First-principles data

Compound	Space group	System	Theory	Remark	Result	experimental value
OsTeSe	Pmn21	-	MACE-MPA-0 (machine-learned potential)	-	bulk modulus K 150 GPa	-
YAlN2	R-3m	-	PBEsol	-	mean atomic volume 11.3 Å3/atom	-
Ba3B2As4	P212121	-	PBEsol	-	harmonic mean of the directional hole effective masses 1.560 m_e	-
Se	P3121	+1.5% biaxial strain in the (0001) plane	PET-MAD-S 1.6+D3(BJ) (machine-learned potential)	doubtful: it relaxed to a cell whose proportions differ from the given one's by over 8%	min. optical phonon freq. at Γ (imag. as negative) 89.75 cm-1	-
Sr3Nb2S7	C2/m	at 1 GPa	rev-vdW-DF2	-	theoretical energy gap 0.00 eV	-
Ge2SbAlTe5	P3m1	at 1.5 GPa	rVV10	-	mean atomic volume 28.8 Å3/atom	-
InScN2	P3m1	-	PBE	-	stiffness matrix element C33 162.7 GPa; stiffness matrix element C44 47.17 GPa; Poisson's ratio νH in the Hill approximation 0.335; speed of sound (longitudinal, polycrystalline) 6.165 km s⁻¹; speed of sound (shear waves, polycrystal) 3.072 km s⁻¹; ΘD (elastic) 413.4 K	-
SiGe	P3m1	-	GFN1-xTB (tight binding)	without LO-TO splitting	highest phonon wavenumber at q = 0 (without LO–TO splitting) 437 cm-1	Si0.5Ge0.5 (diamond-type random alloy, Fd-3m): highest zone-centre phonon 490 cm⁻¹ (film, 300 K, Raman scattering)
Ge5Si7	Cm	-	PBEsol	-	mean atomic volume 21.0 Å3/atom	-
AlCu2InO4	P-3m1	-0.8% biaxial strain in the (0001) plane	PBEsol	-	lattice strain perpendicular to the (0001) planes 0.400 %	-
Ag2CuO2	R-3m	-	PET-OMat-S (machine-learned potential)	-	mean atomic volume 12.5 Å3/atom	-
MgZn3Bi2S	P4/mmm	-	PET-MAD-S 1.6 (machine-learned potential)	-	min. optical phonon freq. at Γ (imag. as negative) -157.1 cm-1	-
ordered AlAs0.5Sb0.5	P3m1	-	LDA	doubtful: the gap is so narrow that the bands may be crossed or inverted	theoretical Eg^dir 0.144 eV	-
In5GaTe2Se4	P3m1	+1% uniaxial strain along [11-20]	PBE+D3(BJ)	-	lattice parameter along the a axis 4.096 Å; unit cell dimension c 24.95 Å; volumetric mass density 5.532 g cm⁻³; average nearest-neighbor distance ⟨dNN⟩ 2.696 Å; minimum first-shell coordination distance d_min of Te 2.814 Å; largest Te–ligand distance in the first coordination shell 2.818 Å	-
Cr3AgN	P-4m2	-	PET-OMat-S (machine-learned potential)	doubtful	mean atomic volume 11.8 Å3/atom	-
InS	-	sheet, +1.2% uniaxial strain along a shortest lattice vector	r2SCAN	-	E_vac − E_VBM 6.65 eV	-